First-principles data

Task: estimate the rev-vdW-DF2 result for an isolated sheet of ZrHfSeS5 in Pm (1 layer thick) (remark: doubtful).
Answer: electron affinity χ 5.0 eV

Q: What does r2SCAN give for an isolated sheet of SnTiHf2S8 in Cm (2L) (remark: doubtful)?
A: The valence band maximum below the vacuum level is 6.6 eV.

Q: What does r2SCAN give for the (100) facet of CoFe2Mn2 in C2/m (11.5 Å thick)?
A: The work function is 4.1 eV.

In experiments on Mg0.5Zn0.5O (alloy, P63mc), the band gap is 4.5 eV (film).
Task: estimate the HSE06@PBE result for ordered Mg0.5Zn0.5O in Cm.
Answer: calculated lowest direct bandgap 3.580 eV

Q: What does PBE give for a bismuth dopant on a selenium site in a sheet of ordered AlTe0.5Se0.5 (1-in-12 replacement) (remark: doubtful)?
A: The valence band maximum below the vacuum level is 5.2 eV.

Q: What does PET-OMat-S (machine-learned potential) give for a neutral platinum-on-gallium antisite in Pb2GaHg2Pt in R-3m (relative to the pure elements, supercell of 24 atoms)?
A: The formation energy E_f is -0.2 eV.

Task: estimate the PBEsol result for the (100) surface of TaMnGe4 in C2/m (4.1 Å film).
Answer: electronic density of states near the Fermi level (within about 0.2 eV) 0.798 states/eV per atom, spin polarisation near the Fermi level -3.72 % and largest local spin magnetic moment μ_spin 2.591 μB

Q: What does r2SCAN give for NaLiTaNbO6 in R3?
A: The elastic stiffness constant C44 is 24.48 GPa, the highest Gamma-point phonon wavenumber of the calculated cell is 801.1 1/cm, the ν (Hill average) is 0.297, the vL (polycrystal) is 5.079 km s⁻¹, the isotropic aggregate VS is 2.730 km s⁻¹ and the Debye temperature derived from elastic moduli is 396.7 K.

Task: estimate the PBE+D3(BJ) result for an isolated sheet of SnVSe4 in P2/m (2L).
Answer: energy of cleavage 0.5 J/m2

Task: estimate the r²SCAN+D3(BJ) result for the (100) facet of Al2InP2As in Imm2 (8.0 Å thick) (remark: doubtful: it includes the strain energy of another functional's geometry).
Answer: surface formation energy 1.0 J/m2

Task: estimate the r2SCAN result for the neutral sulfur vacancy (next to 2 Mo and 1 Re) in a sheet of ReMoS4 (relative to the pure elements, supercell of 36 atoms) (remark: doubtful: it includes the strain energy of another functional's geometry).
Answer: formation energy E_f 1.0 eV

Task: estimate the r2SCAN result for the (110) surface of RuNiAl3 in I4mm (8.6 Å film).
Answer: electronic density of states near the Fermi level (within about 0.2 eV) 0.399 states/eV per atom

Q: What does r2SCAN give for a neutral arsenic-on-phosphorus antisite in B12AsP in R3m (relative to the pure elements, supercell of 56 atoms)?
A: The formation energy E_f is 0.8 eV.

Experimentally, Fe2O3 (C2/c) has a volume of 10.07 Å³/atom (293 K, diffraction).
Q: What does PBEsol give for Fe2O3 in R-3c?
A: The mean atomic volume is 8 Å3/atom.

Q: What does LDA give for the neutral titanium vacancy in C49 TiSi2 (in the silicon-rich limit, using a cell of 30 atoms) (remark: doubtful: it includes the strain energy of another functional's geometry)?
A: The formation energy E_f is 1.3 eV.

Task: estimate the HSE06@PBE result for the (001) surface of diamond cubic Si in Fd-3m (5.4 Å film, hydrogen-capped).
Answer: valence band maximum below the vacuum level 5.8 eV